Benchmark for AlAsO4 (I-4)

### Volume
| source | value | notes |
|---|---|---|
| r²SCAN+rVV10 | 15.74 Å³/atom | calculated |
| expt. | 13.29 Å³/atom | diffraction |